Calculated properties

According to HISS, C6H15N3O7 (P21) (at 2 GPa) has a calculated lowest direct bandgap of 6.245 eV.
At the PBEsol level, Ag2CuSn9 (C2/m) shows an average DOS within approximately ±0.4 eV of the Fermi level of 0.457 states/eV per atom.
According to r²SCAN, Bi2TeO6 (Cmce) (+2% uniaxial strain along [010]) has a volume of 14 Å3/atom.
According to PBEsol, Pd3Au2In2 (C2/m) has a volume of 17 Å3/atom.
At the rVV10 level, C26H10N4 (P-1) (at 6 GPa) (remark: doubtful: the cell isn't fully relaxed) shows a volume of 9 Å3/atom. When C26H10N4 (P-1) at ambient pressure is measured, the volume is 12.45 Å³/atom (100 K, diffraction).
At the MACE-MPA-0 (machine-learned potential) level, CaScCuS3 (Cmcm) shows a ΔE_f of -1.6 eV/atom.
At the BEEF-vdW level, PdCuZn4 (C2/m) shows an average DOS within approximately ±0.2 eV of the Fermi level of 0.284 states/eV per atom.
According to rVV10, C12H16Cl4N2O6Pt (P-1) (at 4 GPa) (remark: doubtful) has a hole effective mass m_h* harmonically averaged over directions of 4.981 m0.
At the PBEsol level, PbSi6CGe6 (R3m) shows a volume of 21 Å3/atom.
At the HSE06 level, HgMoO4 (P2/c) shows a calculated E_gap of 3.0 eV.
At the SevenNet-l3i5+D3(BJ) (machine-learned potential) level, Ba2SiOSe3 (P21/m) (remark: without LO-TO splitting) shows a highest optical phonon frequency at Γ of 929 cm^-1.
At the rVV10 level, C28H16N2 (C2/c) (at 3 GPa) (remark: without LO-TO splitting) shows a highest optical phonon frequency at Γ of 3179 cm^-1.
At the r²SCAN level, Ag2CdGeSeTe3 (Aem2) (Cm order with 42% unlike pairs) shows a ΔE_f of -0.2 eV/atom.
According to r²SCAN, ZnY2Pd3 (P4/mmm) has a calculated E_gap of 0.0 eV.
At the LDA level, HgIn4P4Te (R3m) (remark: doubtful: it includes the strain energy of another functional's geometry) shows a ΔE_f of -0.2 eV/atom.
At the PBEsol+DMFT level, Cu2VAlO4 (P-3m1) shows a largest persistent d-electron local moment in the paramagnet of 1.589 μ_B, a maximum instantaneous local moment of a d shell of 2.073 μ_B and a quasiparticle mass renormalization of 3.616.
According to r²SCAN, CoPt2Ge4 (C2/m) has a ΔE_f of -0.3 eV/atom.
According to PET-OMat-S (machine-learned potential), CaMn2O3 (Immm) has a bulk modulus B_0 of 127 GPa.
According to HSE06, In3Ga3AsN5 (Pm) has a calculated E_gap of 1.2 eV.
According to LDA, 1T-TiSe2 (-0.75% uniaxial strain along [11-20]) has a volume of 20 Å3/atom. As measured, unstrained TiSe2 (P-3m1) has a volume of 21.80 Å³/atom (diffraction).
According to r²SCAN, Sc6ZrSnO2 (Cm) has an average DOS within approximately ±0.2 eV of the Fermi level of 0.917 states/eV per atom, a VRH shear modulus G of 40.59 GPa, an E_Hill of 105.7 GPa, a ν_H of 0.302, a speed of sound (longitudinal, polycrystalline) of 5.606 km/s and a transverse acoustic velocity v_T in polycrystalline form of 2.985 km/s.
According to r²SCAN, Fe6Cu3PdNi2 (P4/mmm) (-0.75% biaxial strain in the (001) plane) has a net spin moment of 1.6 Bohr magnetons per atom.
According to r²SCAN, Sn6S5 (C2/m) (-0.8% uniaxial strain along [001]) has a volume of 25 Å3/atom.
At the HSE12s level, TiAg (Imma) shows an average DOS within approximately ±0.4 eV of the Fermi level of 0.587 states/eV per atom, a spin polarization P close to the Fermi level of 14.33 % and a largest on-site spin moment of 1.698 μ_B.
According to AM05, CoMnVS4 (Cm) (spins parallel) has a largest on-site spin moment of 1.242 μ_B.
At the r2SCAN-L level, BaFeRhO6 (P312) (at 1.5 GPa) (remark: doubtful) shows a volume of 14 Å3/atom.
At the PBEsol+D3 level, SrHOCl (P63mc) (remark: doubtful) shows a hole effective mass m_h* harmonically averaged over directions of 1.808 m0.
At the DSH level, coesite (SiO2) (C2/c) (-1.6% biaxial strain in the (010) plane) shows a calculated E_gap of 10.3 eV. Experiment gives unstrained SiO2 (amorphous) a band gap of 8.9 eV (approximate).
According to PET-OMat-S (machine-learned potential), Sc3P2Bi (P63/mmc) (-4.5% uniaxial strain along [0001]) has an E(ε) − E(0) of 17.50 meV per atom and a uniaxial stress (+ tensile, − compressive) of -5.341 GPa.
According to HSE06, corundum-type Ga2O3 (+2.4% biaxial strain in the (10-10) plane, other dimensions held) has an average electron effective mass of 0.24 m0. When Ga2O3 (alpha (corundum, rhombohedral), R-3c) is measured, the electron mass is 0.297 m_e (film, in the basal plane, infrared ellipsometry).
According to LDA, ordered W0.25Mo0.75Se2 (P-6m2) (-1% biaxial strain in the (0001) plane) has an average electron effective mass of 0.51 m0.
At the PBEsol+D3 level, Se (C2/c) shows a hole effective mass m_h* harmonically averaged over directions of 0.496 m0. In the lab, Se (trigonal, P3121) shows a hole mass of 1.4 m_e (density-of-states).